Computed values

GFN1-xTB (tight binding) gives Ge5Si9 (No. 160) (under biaxial strain of -1.5% in the (0001) plane) (remark: doubtful: the gap is so narrow that the bands may be crossed or inverted) a computed E_gap of 0.04 eV.
HSE06@PBE predicts that SnZnSSe (P-6m2) has a computed E_gap of 1.88 eV.
PBE0@PBE gives ferroelectric LiNbO3 (R3c) (-3% uniaxial strain along [11-20], other dimensions held) a computed E_gap of 6.14 eV. Measurements on unstrained LiNbO3 (R3c) find a band gap of 3.95 eV (optical absorption).
RPBE gives Pt3NiGeSi3 (No. 6) a computed E_gap of 0.00 eV.